In experiments on YIr2Si2 (P4/nmm), the band gap is 0 eV (a metal, no gap). According to LDA, ThCr2Si2-type YIr2Si2 has a calculated band gap of 0.00 eV.
According to r2SCAN, a free-standing 2D crystal of ordered GaTe0.25Se0.25S0.5 (ε_biax = +2% in plane) has a hole effective mass (harmonic mean over directions) of 0.241 m₀, an energy difference ΔE with respect to the unstrained lattice of 6.646 meV per atom and an average in-plane stress (tensile positive) of 1.785 N/m.
According to r2SCAN, ordered PbSe0.5Te0.5 (#6) ((010) biaxial strain, ε = -1.5%) has an electron band mass of 0.18 m₀.
At the PBE level, Mn3Co2Ni (#123) shows a lattice parameter a of 2.883 Å, a lattice parameter c of 8.619 Å, a theoretical density of 7.911 g/cc, an average nearest-neighbor distance ⟨dNN⟩ of 2.488 Å, a shortest bond length from Ni to its first coordination sphere of 2.517 Å and a longest Ni–neighbour distance in the first coordination sphere of 2.517 Å.
According to LDA (VWN), Ni3Fe5 (#35) (pressure: 12 GPa) has an average DOS within approximately ±0.2 eV of the Fermi level of 1.126 states/eV per atom, a spin polarisation near the Fermi level of 4.29 % and a largest atomic spin magnetic moment of 2.254 Bohr magnetons.
At the PBE level, a free-standing 2D crystal of indium(I) iodide (InI) (+1% in-plane uniaxial strain perpendicular to the shortest lattice vector) shows an ionization potential (IP) of 4.87 eV.
At the r2SCAN level, lanthanum scandate (LaScO3) (#156) shows an electron band mass of 1.02 m₀.
According to optB88-vdW, ordered GeS0.25Te0.75 (#6) has a hole effective mass (harmonic mean over directions) of 0.107 m₀.
According to HSE06, MgTi2S2Se2 (#12) has a calculated band gap of 0.00 eV.
At the PBE level, LuTlSeTe (#160) shows an enthalpy of formation of -1.15 eV/atom.
At the r2SCAN+D3(BJ) level, In6Te2Se3S (Cm) shows an enthalpy of formation of -0.59 eV/atom.
According to GFN1-xTB (tight binding), Si2GeSn (Cm) (+1% uniaxial strain along [100]) has a volume of 24.7 A^3/atom.
At the AM05 level, γ-TiAl (P4/mmm) shows a volume of 15.8 A^3/atom.
At the PBEsol level, In5N2As3 (#5) ((001) biaxial strain, ε = -1.5%) shows a lattice parameter a of 12.19 Å, a cell parameter along the b axis of 5.560 Å, a lattice parameter c of 8.761 Å, a theoretical density of 6.289 g/cc, an average nearest-neighbor distance ⟨dNN⟩ of 2.306 Å and a shortest bond length from As to its first coordination sphere of 2.596 Å.
According to PBEsol, HfSnS4 (#7) (remark: doubtful: the gap is so narrow that the bands may be inverted) has an electron band mass of 0.53 m₀.
According to PET-MAD-S 1.6 (machine-learned potential), AgCd2InS4 (#31) has a wavenumber of the lowest-lying optical phonon at the Brillouin zone centre (negative if imaginary) of 29.32 cm-1.
At the LDA level, Mo3NbC3Si (Immm) shows a volume of 11.6 A^3/atom.
At the PBE level, ZrCoBi (F-43m) shows a wavenumber of the lowest-lying optical phonon at the Brillouin zone centre (negative if imaginary) of 170.2 cm-1, a mean clamped-ion dielectric constant of 20.85, a polarization-averaged long-wavelength refractive index of 4.566 and a Δn (ne − no) of 0.000.
Experimentally, GaP (F-43m) has a band gap of 2.3 eV (zincblende, 300 K). At the GW (G₀W₀@PBE) level, 3C-gallium(III) phosphide shows a calculated band gap of 2.10 eV.
According to PBEsol, MnCo (#187) (lattice parameters set to TiCo values) has an average nearest-neighbor distance ⟨dNN⟩ of 2.496 Å and an avg. NN distance at the Mn site (6 neighbors) of 2.496 Å.
At the PBEsol level, cubic lanthanum aluminum oxide ((111) biaxial strain, ε = -1.2%) (remark: doubtful) shows a hole effective mass (harmonic mean over directions) of 0.883 m₀.
At the HSE06@PBE level, Mg3SSeTe (#156) (uniaxial ε_[11-20] = +1%, ε⊥ = 0) shows a calculated minimum direct band gap of 2.140 eV.
According to r2SCAN, boric oxide (B2O3) (#167) ((0001) biaxial strain, ε = +1%) (remark: doubtful) has a hole effective mass (harmonic mean over directions) of 1.915 m₀.
At the PBEsol level, ordered SrHf0.5Ti0.5O3 (#38) shows an electron band mass of 2.17 m₀.
At the PBE level, AgInSn (#8) ((010) biaxial strain, ε = -2%) (remark: doubtful) shows an average nearest-neighbor distance ⟨dNN⟩ of 3.066 Å, a shortest bond length from Ag to its first coordination sphere of 3.066 Å and a longest Ag–neighbour distance in the first coordination sphere of 3.133 Å.
According to PBE, Ga3Al2P5 (I-4m2) has a volume of 20.9 A^3/atom.
At the r2SCAN level, L12 YIn3 shows a Voigt-Reuss-Hill Poisson ratio ν_VRH of 0.298, a vL (polycrystal) of 3.660 km/s, an aggregate shear-wave velocity VS of 1.962 km/s and a Debye temperature from elastic wave velocities of 224.2 K.
At the Tersoff (force field) level, zincblende Si0.5Ge0.5 ((001) biaxial strain, ε = +1.5%) shows an energy difference ΔE with respect to the unstrained lattice of 4.460 meV per atom and a mean biaxial stress (tension positive) of 2.203 GPa.
At the r2SCAN level, ordered Hf0.25Zr0.75O2 (#65) shows a theoretical density of 6.291 g/cc, an average nearest-neighbor distance ⟨dNN⟩ of 2.091 Å, a lattice parameter a of 6.864 Å, a cell parameter along the b axis of 6.872 Å, a lattice parameter c of 6.493 Å and an avg. NN distance at the Zr site (6 neighbors) of 2.107 Å.
According to LDA, Na2PtO2 (Immm) (+2.4% biaxial strain in the (001) plane, other dimensions held) (remark: without LO-TO splitting) has an ω_max(Γ) of 555 cm-1.
At the PBE level, ScIn4AlN6 (#8) (under uniaxial strain of -1% in the [100] direction) shows a lattice parameter a of 12.65 Å, a cell parameter along the b axis of 3.493 Å, a lattice parameter c of 8.280 Å, a theoretical density of 5.770 g/cc, an average nearest-neighbor distance ⟨dNN⟩ of 2.065 Å and a shortest bond length from Al to its first coordination sphere of 1.917 Å.
According to PBE+D3, ordered InTe0.25Se0.5S0.25 (#156) (remark: doubtful: the gap is so narrow that the bands may be inverted) has an electron band mass of 0.07 m₀.